C6H2K2N2O4 (Pnma): theory against experiment

Volume
- calculated, r²SCAN+rVV10: 11.72 Å³/atom
- lab: 12.24 Å³/atom (293 K, diffraction)